First-principles data

At the PET-OMat-S (machine-learned potential) level, strontium chromium antimonide (SrCr2Sb2) in No. 164 shows a bulk modulus of 44 GPa.

According to DFT (PBEsol), Hg2Zn3S2Te3 in R3m has a bulk modulus of 52 GPa.

At the MACE-MPA-0 (machine-learned potential) level, niobium cobalt silicide (NbCoSi) in No. 129 shows a bulk modulus of 198 GPa.

At the PET-OMAD-S (machine-learned potential) level, MgZnCd2Te4 in Pm shows a bulk modulus of 40 GPa.

At the DFT (PBEsol) level, NaLi2BiBr6 in R-3 shows a bulk modulus of 14 GPa.

According to DFT (PBEsol), Cs4TeHI in No. 107 has a bulk modulus of 11 GPa.

According to DFT (PBEsol), vanadium niobium carbide (VNb2C2) in No. 166 has a bulk modulus of 251 GPa.

At the SevenNet-l3i5 (machine-learned potential) level, potassium silver thorium sulfide (K2Ag2ThS4) in No. 12 shows a bulk modulus of 31 GPa.

According to r2SCAN meta-GGA, Rh in P63/mmc has a bulk modulus of 283 GPa. In the lab, Rh (Fm-3m) shows a bulk modulus of 270.4 GPa (measurement temperature between 1 and 300 K).

At the AFQMC level, zinc-blende cadmium(II) telluride shows a bulk modulus of 47 GPa. In experiments on it, the bulk modulus is 42 GPa (zincblende, powder, high-pressure XRD).

At the DFT (PBEsol) level, intermetallic BaSr2Ca2Mg in No. 119 shows a bulk modulus of 15 GPa.

At the DFT (PBEsol) level, potassium indium selenide (KInSe) in No. 63 shows a bulk modulus of 26 GPa.

At the DFT (PBEsol) level, intermetallic Hf2Ti3Mn in No. 166 shows a bulk modulus of 133 GPa.

According to DFT-LDA, sodium strontium iridium hydride (NaSrIrH6) in No. 216 has a bulk modulus of 47 GPa.

At the DFT (PBEsol) level, ordered Sn0.2Si0.8C in No. 156 shows a bulk modulus of 198 GPa.

At the PET-OMAD-S (machine-learned potential) level, intermetallic VNb2Mo5 in No. 139 shows a bulk modulus of 221 GPa.